Simulation summary

Q: What does DFT (r2SCAN) give for HfKLaO6Ti (space group F-43m, no. 216) (remark: doubtful)?
A: The mean electron mass is 0.67 m_e.

Q: What does PET-OMAD-S (machine-learned potential) give for C5Nb4V (space group R-3m, no. 166)?
A: The lowest optical phonon at the zone centre (negative if imaginary) is 103.9 cm⁻¹.

Task: estimate the DFT-PBE result for Al2InSb3 (space group Cm, no. 8).
Answer: theoretical band gap 0.43 eV

Task: estimate the PBE+U result for AlEu2Pd5Si4 (space group Pmmm, no. 47).
Answer: energy of formation -0.65 eV/atom

Task: estimate the HSE03 result for Cd2Sb2Sr (space group P-3m1, no. 164) (constrained to the SrMg2Sb2 lattice) (remark: doubtful: the step to a band edge, which was taken from another method's bands, may not hold here).
Answer: theoretical band gap 0.42 eV

Q: What does DFT (LDA) give for fluorite-type cobalt disilicide (space group Fm-3m, no. 225) (shear strain of +1.5% between the [001] and [110] directions)?
A: The density of states within about 0.2 eV of the Fermi level is 0.335 states/eV per atom, the mean Fermi velocity is 7.543 10⁵ m/s, the energy relative to the unstrained cell is 0.903 meV/atom and the shear stress is 1.513 GPa.

Q: What does PET-OMat-S (machine-learned potential) give for Au2CuIn3Sn6 (space group P3m1, no. 156) (+1.6% equibiaxial strain in (0001))?
A: The volume is 26.3 Å³/atom.

Q: What does PBE0@PBE give for SiGe (space group P63mc)?
A: The theoretical smallest direct gap is 1.531 eV.

Task: estimate the PBE+U result for Co2Nb2O9Zn2 (space group P-3c1, no. 165).
Answer: volume 11.4 Å³/atom

Q: What does DFT-PBE give for Ga2MoO6 (space group P42/mnm, no. 136)?
A: The elastic Debye temperature is 595.7 K.

Task: estimate the DFT (r2SCAN) result for Pb3Si (space group P-4m2).
Answer: elastic constant C13 30.76 GPa, elastic constant C33 48.21 GPa, elastic constant C44 13.09 GPa, Poisson's ratio (Hill average) 0.360, longitudinal speed of sound in a polycrystal 2.610 km/s and transverse speed of sound in a polycrystal 1.221 km/s

Q: What does HSE06@PBE give for ordered WSe0.5Te1.5 (space group P3m1, no. 156) (ε_[1-100] = -4.5%, uniaxial)?
A: The theoretical smallest direct gap is 1.500 eV.

Measurements on In0.5Al0.5P (zincblende random alloy, F-43m) find a smallest direct gap of 2.6 eV (film, low-temperature optical absorption).
Task: estimate the DFT-PBEsol result for InAlP2 (space group P3m1) (+1% uniaxial strain along [1-100]).
Answer: theoretical band gap 0.94 eV

Task: estimate the DFT-PBE result for Ba2CeS6W (space group P4/mmm, no. 123) (remark: doubtful).
Answer: density of states within about 0.2 eV of the Fermi level 0.472 states/eV per atom

Q: What does DFT-PBEsol give for O6Si2Ti (space group C2, no. 5) (+2% equibiaxial strain in (100))?
A: The static permittivity is 5.5.

Q: What does DFT (r2SCAN) give for Pb3Si5 (space group Pmm2) (-1% biaxial strain in the (001) plane)?
A: The lattice constant a is 4.017 Å, the lattice constant b is 4.202 Å, the lattice constant c is 12.62 Å, the density is 5.941 g/cm³, the mean distance to the nearest neighbour is 2.493 Å and the shortest distance from Si to its first shell of neighbours is 2.382 Å.

Task: estimate the DFT-PBE result for CsCl-type MoTa (+1% equibiaxial strain in (111)).
Answer: lowest optical phonon at the zone centre (negative if imaginary) 215.2 cm⁻¹

Task: estimate the PBE+D3(BJ) result for ZnSn5O6 (space group Cm).
Answer: mean distance from the Zn site to its 4 nearest neighbours 2.019 Å

Task: estimate the DFT (LDA) result for ordered W0.5Mo0.5S2 (space group Pm, no. 6) (+1% equibiaxial strain in (001)) (remark: doubtful).
Answer: mean electron mass 0.61 m_e

Task: estimate the PBE+D3(BJ) result for ordered MoSe1.25Te0.75 (space group P3m1, no. 156).
Answer: theoretical smallest direct gap 0.938 eV

Q: What does DFT (r2SCAN) give for La5Sb3 (space group P63/mcm, no. 193)?
A: The lowest optical phonon at the zone centre (negative if imaginary) is 53.66 cm⁻¹.

Experiment gives unstrained CsCl (Fm-3m) a refractive index of 1.534 (at 589 nm, 6-coordinate polymorph). Experiment gives unstrained CsCl (Pm-3m) an electronic permittivity of 2.62.
Q: What does DFT-PBEsol give for rock-salt CsCl (space group Fm-3m) (-1% biaxial strain in the (001) plane)?
A: The lowest optical phonon at the zone centre (negative if imaginary) is 93.97 cm⁻¹, the mean electronic relative permittivity is 2.526, the long-wavelength refractive index (mean over directions) is 1.589 and the birefringence (extraordinary less ordinary index) is -0.006.

In the lab, SnO2 (P42/mnm) shows a volume of 11.91 Å³/atom (diffraction).
Q: What does DFT (LDA) give for tetragonal rutile tin dioxide?
A: The volume is 11.7 Å³/atom.

Q: What does hybrid DFT (HSE06) give for sodium chromite (NaCrO2) (space group C2/m, no. 12)?
A: The net moment is 0.00 μB/atom.